According to r2SCAN, from the optical spectrum, C54 TiSi2 has a free-carrier plasma frequency ωp of 5.32 eV. As measured, it has a plasma energy of 4.2 eV (Drude fit to optical constants).

According to r²SCAN, cubic ZnBe3Se4 (P-43m) has a density of 4.57 g/cm³, a signed distance to the hull of all other phases (positive above) of 25 meV per atom and an energy of cohesion of 3.76 eV atom⁻¹.